Zn6S3SeTe2 (P3m1) (+0.8% biaxial strain in the (0001) plane) was studied in GGA-PBEsol, where its harmonic average of the effective mass of holes over crystal directions equals 0.291 m_e, its E_strained − E_unstrained equals 0.880 meV/atom and its direction-averaged in-plane stress σip (positive for tension) equals 0.972 GPa.
CaTa2O6 (P42/mnm) (+2.4% biaxial strain in the (100) plane, other dimensions held) was studied in GGA-PBE, where its direction-averaged in-plane stress σip (positive for tension) equals 8.984 GPa.
Within BLYP+D3, trigonal InAlN2 (P3m1) (under uniaxial strain of -1.5% in the [0001] direction) is found to have a theoretical E_gap of 0.63 eV. Experiment gives Al0.5In0.5N (alloy, wurtzite, P63mc) an optical gap of 2.56 eV (film, sputtered on sapphire, degenerate n-type 10^20-10^21 cm-3, Burstein-Moss shifted).
tetragonal Ca2ZnN2 (I4/mmm) was studied in PBEsol+D3(BJ), where its C33 equals 258.0 GPa, its C44 equals 23.92 GPa, its Poisson's ratio from the Hill-averaged bulk and shear moduli equals 0.293, its speed of sound (longitudinal, polycrystalline) equals 6.609 km/s, its shear sound speed (polycrystalline) equals 3.577 km/s and its elastic Debye temperature θD equals 481.0 K.
tetragonal SnNbGe2 (P-4m2) was studied in vdW-DF-cx, where its E_form equals 0.57 eV atom⁻¹.
beta-SiC was studied in LAK, where its atomic volume equals 10.4 A^3/atom. Experiment gives it a volume of 10.35 Å³/atom (diffraction).
Within GGA-PBE, wurtzite MgSe is found to have an atomic volume of 26.9 A^3/atom.
Within GGA-PBE, orthorhombic NiAuSn8 (C222) (+3% biaxial strain parallel to (001)) (remark: doubtful) is found to have an E_strained − E_unstrained of 12.57 meV/atom.
Pb4Te3Se (Pm-3m) (+2% uniaxial strain along [110]) was studied in GGA-PBE (remark: doubtful: the gap is so narrow that the bands may be crossed or inverted), where its theoretical E_gap equals 0.14 eV.
monoclinic MgZnO2 (C2/m) (under uniaxial strain of -2.4% in the [100] direction) was studied in rigid-ion Morse (force field), where its E_strained − E_unstrained equals 4.755 meV/atom and its uniaxial stress σ (positive in tension) equals -6.724 GPa.
cubic CsPbBr3 (Pm-3m) (under +4.5% shear between [110] and [001]) was studied in GLLB-SC, where its harmonic average of the effective mass of holes over crystal directions equals 0.179 m_e. Measurements on unstrained CsPbBr3 (Pnma) find a hole mass of 0.24 m_e (single crystal, angle-resolved photoelectron spectroscopy).
antifluorite Li2S (Fm-3m) (+1.2% biaxial strain in the (110) plane) was studied in PBE0@PBE, where its theoretical smallest valence-to-conduction band gap at the same k-point equals 5.810 eV.
Within GGA-PBE, trigonal MnNbAs2 (P-3m1) (+2% biaxial strain parallel to (0001)) (remark: doubtful: it relaxed to a cell whose proportions differ from the given one's by over 8%) is found to have a DOS near EF (about ±0.2 eV) of 0.505 states/eV per atom, a ⟨vF⟩ of 3.494 10⁵ m/s, a spin polarization near EF of -32.06 %, a maximum atom-resolved spin moment of 3.672 μ_B, an E_strained − E_unstrained of 5.184 meV/atom and a direction-averaged in-plane stress σip (positive for tension) of 2.557 GPa.
Within rVV10, hexagonal MoSeTe (P-6m2) (under +1.5% shear between [11-20] and [0001]) is found to have an E_strained − E_unstrained of 0.254 meV/atom and a σ_shear of 0.223 GPa.
Sb4Bi3Br3 (C2/m) (at 4 GPa) was studied in GGA-PBEsol (remark: doubtful), where its DOS near EF (about ±0.2 eV) equals 0.377 states/eV per atom.
Within PBE+D3, Ga2AlP3 (Cc) (+1.5% uniaxial strain along [001]) is found to have a theoretical smallest valence-to-conduction band gap at the same k-point of 2.027 eV.